DFT results

Within GGA-PBEsol, tetragonal SrC2 (I4/mmm) (-2% uniaxial strain along [110]) is found to have an atomic volume of 18.1 Å³/atom. Experiment gives unstrained SrC2 (I4/mmm) a volume of 19.09 Å³/atom (diffraction).
NNbTa (P4/nmm) was studied in LDA, where its atomic volume equals 12.7 Å³/atom.
orthorhombic S2Si (Ibam) ((100) biaxial strain, ε = +2.4%) was studied in MACE-MPA-0+D3(BJ) (machine-learned potential), where its atomic volume equals 25.0 Å³/atom. In experiments on unstrained S2Si (Ibam), the volume is 24.96 Å³/atom (diffraction).
LiMg2P2 (I4/mmm) was studied in r²SCAN, where its atomic volume equals 19.8 Å³/atom.
Within r2SCAN+rVV10, N2SZr2 (P-3m1) is found to have an atomic volume of 14.5 Å³/atom. In experiments on it, the volume is 14.43 Å³/atom (diffraction).
Al2Ti (I4/mmm) was studied in GGA-PBEsol, where its atomic volume equals 15.9 Å³/atom. In the lab, Al2Ti (Cmmm) shows a volume of 16.09 Å³/atom (diffraction).
Within WC, CNNaO (R3m) ((0001) biaxial strain, ε = -1.2%) is found to have an atomic volume of 14.1 Å³/atom. In experiments on unstrained CNNaO (R3m), the volume is 13.93 Å³/atom (diffraction).
Within GGA-PBEsol, β-LiAl (Fd-3m) (+2% uniaxial strain along [110]) is found to have an atomic volume of 15.9 Å³/atom.